Computed values

Q: What does PBE0 give for zinc blende germanium carbide (F-43m)?
A: The theoretical band-gap energy is 3.29 eV.

Task: estimate the B3LYP result for spinel cadmium chromium selenide (Fd-3m).
Answer: theoretical band-gap energy 1.63 eV
As measured, it has a band gap of 1.16 eV (20 K).

Task: estimate the LDA result for intermetallic PdNi (C2/m).
Answer: theoretical band-gap energy 0.00 eV

Q: What does GGA-PBEsol give for intermetallic Sc3Pb (I4/mmm)?
A: The theoretical band-gap energy is 0.00 eV.

Q: What does r²SCAN give for an atomically thin sheet of Cl6SiZn?
A: The theoretical band-gap energy is 4.41 eV.

Task: estimate the r²SCAN result for trirutile magnesium antimonate.
Answer: theoretical band-gap energy 2.03 eV
When it is measured, the band gap is 4.05 eV (powder, UV-vis diffuse reflectance).

Q: What does HSEsol give for the (11-20) surface of Al5PAs4 (R3m) (8.0 Å film)?
A: The theoretical band-gap energy is 1.84 eV.

Q: What does optB88-vdW give for intermetallic Zr2Ga (I4/mcm)?
A: The theoretical band-gap energy is 0.00 eV.
In experiments on Zr2Ga (I4/mcm), the band gap is 0 eV (C16, a metal, no gap).

Task: estimate the GGA-PBEsol result for ilmenite-type LiNbO3 (R-3).
Answer: theoretical band-gap energy 3.95 eV
In the lab, LiNbO3 (R3c) shows an optical gap of 3.8 eV (single crystal, approximate, absorption edge at 330 nm).

Task: estimate the HSE06@PBE result for a (110)-oriented surface of cubic zinc sulphide (thickness t = 5.7 Å).
Answer: theoretical band-gap energy 3.56 eV
In the lab, bulk ZnS (zincblende, F-43m) shows a band gap of 3.7 eV (300 K).

Task: estimate the GGA-PBEsol result for a (11-20)-oriented surface of SeSnTe (P3m1) (thickness t = 4.1 Å).
Answer: theoretical band-gap energy 0.00 eV

Task: estimate the r²SCAN result for As2Ga2In3P3 (Imm2).
Answer: theoretical band-gap energy 1.02 eV

Task: estimate the HSE06@PBE result for quartz (silica) (P3221).
Answer: theoretical band-gap energy 7.69 eV
Experiment gives it a band gap of 9.0 eV (quartz, approximate).

Q: What does GGA-PBE give for intermetallic Pd3In (Pm-3m)?
A: The theoretical band-gap energy is 0.00 eV.

Task: estimate the LDA result for a (10-10)-oriented surface of Ni2Ge (dinickel germanide) (P63/mmc) (thickness t = 10.3 Å).
Answer: theoretical band-gap energy 0.00 eV

Q: What does HSE06@PBE give for Ga2AlAs3 (gallium aluminum arsenide) (Imm2)?
A: The theoretical band-gap energy is 1.32 eV.